Calculated properties

Li2HgSiO4 (space group Pc, #7) was studied in DFT-r2SCAN, where its enthalpy of formation equals -2.12 eV atom⁻¹.
The (111) facet of CeTh7O16 (space group Fm-3m, #225) was studied in the study of adsorption in HSE06 (starting from r2SCAN's structures) (remark: on one of two sides that nearly tie), where its H2O adsorption energy (HSE06) equals -0.60 eV.
Within r2SCAN+rVV10, LaAgOS (space group P4/nmm) is found to have an atomic volume of 18.5 A^3/atom. Experiment gives LaAgOS (P4/nmm) a volume of 18.74 Å³/atom (diffraction).
Within r2SCAN+rVV10, BiScO4 (space group Pca2_1, #29) is found to have an enthalpy of formation of -2.16 eV atom⁻¹.
The (0001) facet of Zr3Pd2N2 (space group R-3m, #166) was studied in DFT-PBEsol, where its E_surf equals 1.03 J/m².
BN2S2OF7 (space group P2_1/m, #11) was studied in DFT-r2SCAN, where its ion-clamped dielectric constant (r²SCAN) equals 2.12.
Within the study of a defect (r2SCAN, against HSE06's band edges), a Mn_Ge center in Ca2HfGeO6 (space group P2_1/c, #14) is found to have an E_f(defect) at E_F = (E_V + E_C)/2 for the most favorable chemical potentials of -0.19 eV.
RhTi4Se8 (space group P-3m1, #164) was studied in DFT-r2SCAN, where its shear modulus of elasticity equals 43 GPa and its Young modulus equals 106 GPa.
Within DFT-HSE06, Cs2K2Ge3Ta2SiO15 (space group P1, #1) is found to have a calculated bandgap energy of 5.25 eV.
Within HSE06 with spin-orbit coupling, MgHg4Te5 (space group I-4m2) is found to have a calculated bandgap energy of 0.20 eV.
Hf on Al's site in ZnAlAsS (space group R3m) was studied in the study of a defect in HSE06 (with r2SCAN's lattice and size correction), where its HSE06 trap depth of the deepest defect level, relative to the nearest band edge equals 0.24 eV and its HSE06 hafnium donor ionization energy equals 0.24 eV.
Within DFT-r2SCAN, the (0001) facet of Pb2ScHf6N6 (space group P-3m1, #164) is found to have an E_surf of 0.09 J/m².
Within r2SCAN+rVV10, the (102) facet of HgCdF4 (space group P4/mmm, #123) is found to have an E_surf of 0.74 J/m².
Ba2La2Cu13 (space group R-3m) was studied in DFT-r2SCAN (remark: the magnetic order is undecided), where its net spin moment equals 0.04 μB/atom.
zinc aluminum telluride (ZnAl2Te4) (space group I-42m, #121) was studied in DFT-r2SCAN, where its calculated lowest direct bandgap equals 1.94 eV.
Rb4NaVWO4F8 (space group Cm, #8) was studied in r2SCAN+rVV10, where its B_0 equals 39 GPa.
Cu6Al19S32 (space group Cm, #8) was studied in DFT-r2SCAN, where its density equals 2.78 g cm⁻³, its E_hull (compound itself excluded from the hull) equals 32 meV/atom, its cohesive energy equals 4.36 eV atom⁻¹ and its DOS(E_F) equals 0.25 per eV per atom.
Within DFT-PBEsol, Ba4Zn2O (space group P4/nmm, #129) is found to have a calculated bandgap energy of 0.00 eV.
Li2PtAl2 (space group R-3m, #166) was studied in DFT-r2SCAN, where its B_0 equals 86 GPa.
PdRuIr2Te8 (space group P-1, #2) was studied in r2SCAN+rVV10, where its enthalpy of formation equals -0.34 eV atom⁻¹.
LiFeIr2 (space group Fm-3m, #225) was studied in DFT-r2SCAN, where its maximum local moment m_max equals 3.20 Bohr magnetons, its magnetization equals 0.00 T, its magnitude of the spin polarization at the Fermi level equals 0.00 % and its E(lowest non-FM order) − E(FM) equals -105 meV per magnetic atom.
Within DFT-r2SCAN, NaGa2Hf2N5 (space group P3m1, #156) is found to have a density of 8.06 g cm⁻³ and a cohesive energy of 5.57 eV atom⁻¹.
Li6VO5Cl (space group F-43m, #216) was studied in DFT-r2SCAN, where its atomic volume equals 11.4 A^3/atom.
Within DFT-r2SCAN, Ba3In2O6 (space group I4/mmm, #139) is found to have a density of 6.41 g cm⁻³, an E_hull (compound itself excluded from the hull) of -16 meV/atom and a cohesive energy of 4.95 eV atom⁻¹.